r²SCAN run on Ca/O co-doped AlN (2.08% Ca on metal sites, 2.08% O on anion sites) constrained to the flat-layered hexagonal geometry, relaxed lattice parameters and positions (zero stress), one Al47CaN47O SQS, no configurational averaging (remark: not checked against measurements) finished: unit-cell parameter a = 3.303 angstrom, c-axis length = 4.168 angstrom
DFT-LDA run on perovskite CaTiO3 with 1 In for Ti and 1 Nb for Ti in 8 formula units, lowest arrangement found, stress-free, space group P1, pseudocubic axes a ≤ b ≤ c (remark: not checked against measurements) finished: cell parameter a = 3.794 angstrom, b lattice parameter = 3.812 angstrom, cell length c = 3.817 angstrom, cell volume divided by the number of formula units = 55.19 Å³, average bond angle at the anions bridging octahedra = 150.6 degrees, maximum angular distortion of the unit cell from 90° = 1.6 degrees
r²SCAN run on layered hexagonal (held flat) ZnO with Na on 8.33% of the cation sites and Al on 8.33% of the cation sites, stress-free, one quasi-random Zn40Na4Al4O48 cell (remark: not checked against measurements) finished: unit-cell parameter a = 3.445 angstrom, c-axis length = 4.391 angstrom
GGA-PBEsol run on (La + Sb)-doped rutile TiO2 (16-f.u. cell, Ti sites substituted with 1 La and 1 Sb), most stable of the configurations tested, unstressed P1 structure, axes as in ideal rutile with a ≤ b (remark: not checked against measurements; the rutile cell is partly reconstructed; the rutile cell can't hold a distortion that may lower it) finished: cell parameter a = 4.638 angstrom, b lattice parameter = 4.641 angstrom, cell length c = 3.022 angstrom, cell volume divided by the number of formula units = 32.53 Å³, maximum angular distortion of the unit cell from 90° = 0.6 degrees
DFT-LDA run on polar orthorhombic (Pca21) ZrO2 with Nd on 6.25% of the cation sites and compensating vacancies on 1.56% of the O sites, (001) film at -2% biaxial strain, one quasi-random Zr30Nd2O63 cell (remark: not checked against measurements) finished: unit-cell parameter a = 5.129 angstrom, unit-cell parameter b = 4.938 angstrom, c-axis length = 5.145 angstrom
r2SCAN+rVV10 run on zinc blende ZnO doped with Sn on 4.17% of cation sites, charge-compensated by cation vacancies on 4.17% of cation sites, relaxed lattice parameters and positions (zero stress), one Zn44Sn2O48 SQS, no configurational averaging (remark: not checked against measurements) finished: unit-cell parameter a = 4.552 angstrom
GGA-PBEsol run on sphalerite-type ZnS with Mg occupying 50% of the cation sublattice, relaxed lattice parameters and positions (zero stress), one Zn24Mg24S48 SQS, no configurational averaging (remark: not checked against measurements) finished: unit-cell parameter a = 5.503 angstrom
r²SCAN run on Be-Zr codoped zincblende GaN with 25% and 25% of the cations replaced, respectively, relaxed lattice parameters and positions (zero stress), one Ga24Be12Zr12N48 SQS, no configurational averaging (remark: not checked against measurements) finished: unit-cell parameter a = 4.506 angstrom
r2SCAN+rVV10 run on Ba,Nb-codoped polar orthorhombic HfO2 (Pca2₁) with 6.25% Ba and 12.5% Nb on the cation sites, relaxed lattice parameters and positions (zero stress), one Hf26Nb4Ba2O64 SQS, no configurational averaging (remark: not checked against measurements) finished: unit-cell parameter a = 5.271 angstrom, unit-cell parameter b = 5.061 angstrom, c-axis length = 5.070 angstrom
DFT-LDA run on rock salt Zn0.67Mg0.33O with Sr on 16.7% of the cation sites, stress-free, one quasi-random Zn24Mg16Sr8O48 cell (remark: not checked against measurements) finished: unit-cell parameter a = 4.394 angstrom
r²SCAN run on sphalerite-type AlN with 4.17% Zn occupancy of the cation sites and 4.17% O occupancy of the anion sites, relaxed lattice parameters and positions (zero stress), one Al46Zn2N46O2 SQS, no configurational averaging (remark: not checked against measurements) finished: unit-cell parameter a = 4.377 angstrom
RPBE run on zinc oxide (P63mc), hexagonal wurtzite, hydrostatic pressure held at 4 GPa finished: a-axis lattice constant = 3.285 angstrom, unit cell dimension c = 5.297 angstrom
r2SCAN+rVV10 run on layered hexagonal (held flat) AlN with Mg on 16.7% of the cation sites and Ti on 16.7% of the cation sites, clamped to the wurtzite phase's (0001) plane at +3% biaxial strain, one quasi-random Al32Mg8Ti8N48 cell (remark: not checked against measurements) finished: unit-cell parameter a = 3.281 angstrom, c-axis length = 4.279 angstrom
r2SCAN+rVV10 run on polar o-Hf0.75Zr0.25O2 with 6.25% of the cations replaced by Ge, relaxed lattice parameters and positions (zero stress), one Hf23Zr7Ge2O64 SQS, no configurational averaging (remark: not checked against measurements) finished: unit-cell parameter a = 5.270 angstrom, unit-cell parameter b = 5.007 angstrom, c-axis length = 5.041 angstrom
r2SCAN+rVV10 run on layered hexagonal (held flat) GaN with Zn on 37.5% of the cation sites and W on 12.5% of the cation sites, stress-free, one quasi-random Ga24Zn18W6N48 cell (remark: not checked against measurements; an electronic state is unsure) finished: unit-cell parameter a = 3.348 angstrom, c-axis length = 4.753 angstrom
DFT-LDA run on rock salt Al0.67Sc0.33N with C on 2.08% of the anion sites and O on 2.08% of the anion sites, relaxed lattice parameters and positions (zero stress), one Al32Sc16CN46O SQS, no configurational averaging (remark: not checked against measurements) finished: unit-cell parameter a = 4.180 angstrom
r²SCAN run on pentamolybdenum trisilicide (I4/mcm), W5Si3 prototype finished: a-axis lattice constant = 9.641 angstrom, unit cell dimension c = 4.894 angstrom; vs expt.: a = 9.648, c = 4.903 Å (tetragonal D8m (W5Si3 type), 300 K, powder XRD refinement)
r²SCAN run on GeHfOs (P-62m) (remark: the lattice has imaginary phonons at 295 K in one or more functionals) finished: a-axis lattice constant = 6.6887 angstrom, unit cell dimension c = 3.7837 angstrom
r²SCAN run on AlN with dual cation substitution by Sr (12.5%) and Si (12.5%) in the layered-hexagonal (h-BN-type) phase, layers held planar, relaxed lattice parameters and positions (zero stress), one Al36Sr6Si6N48 SQS, no configurational averaging (remark: not checked against measurements) finished: unit-cell parameter a = 3.392 angstrom, c-axis length = 4.335 angstrom
r²SCAN run on sphalerite-type ZnS with Cd occupying 16.7% of the cation sublattice, relaxed lattice parameters and positions (zero stress), one Zn40Cd8S48 SQS, no configurational averaging (remark: not checked against measurements) finished: unit-cell parameter a = 5.469 angstrom
DFT-LDA run on La,P-codoped polar orthorhombic HfO2 (Pca2₁) with 6.25% La and 6.25% P on the cation sites, relaxed lattice parameters and positions (zero stress), one Hf28La2P2O64 SQS, no configurational averaging (remark: not checked against measurements; the polar phase is strongly distorted) finished: unit-cell parameter a = 5.216 angstrom, unit-cell parameter b = 5.035 angstrom, c-axis length = 5.076 angstrom
DFT-LDA run on rock salt GaN with Sr on 4.17% of the cation sites and Ge on 4.17% of the cation sites, stress-free, one quasi-random Ga44Sr2Ge2N48 cell (remark: not checked against measurements) finished: unit-cell parameter a = 4.233 angstrom
r2SCAN+rVV10 run on planar-constrained hexagonal h-GaN with 16.7% of the cations replaced by Sb, relaxed lattice parameters and positions (zero stress), one Ga40Sb8N48 SQS, no configurational averaging (remark: not checked against measurements) finished: unit-cell parameter a = 3.283 angstrom, c-axis length = 5.412 angstrom
GGA-PBEsol run on h-BN-like ZnO with 12.5% Y and 6.25% compensating vacancies on the cation sublattice, constrained to be planar, relaxed lattice parameters and positions (zero stress), one Zn39Y6O48 SQS, no configurational averaging (remark: not checked against measurements) finished: unit-cell parameter a = 3.450 angstrom, c-axis length = 4.497 angstrom